Calculated properties

| crystal | space group | method | atomic volume [Å³ per atom] | expt. |
|---|---|---|---|---|
| O3-NaVS2 | R-3m | r²SCAN | 18.1 | NaVS2 (R3m): volume = 16.98 Å³/atom (diffraction) |
| ScRh3O6 | Cmmm | r²SCAN | 11.1 | - |
| RhS2Br12 | R-3m | r²SCAN+rVV10 | 34.5 | - |
| tetragonal Ag₅(PO₄)Te | #129 | r²SCAN | 16.4 | - |
| Ho2NiAs2 | P63/mmc | r²SCAN | 20.2 | - |
| trigonal SrCrAsO₆ | #149 | r²SCAN+U | 12.6 | - |
| MnP-type NiGe | - | r²SCAN | 13.3 | volume = 13.40 Å³/atom (diffraction) |
| triclinic BiRuO₅ | #1 | r²SCAN+rVV10 | 15.8 | - |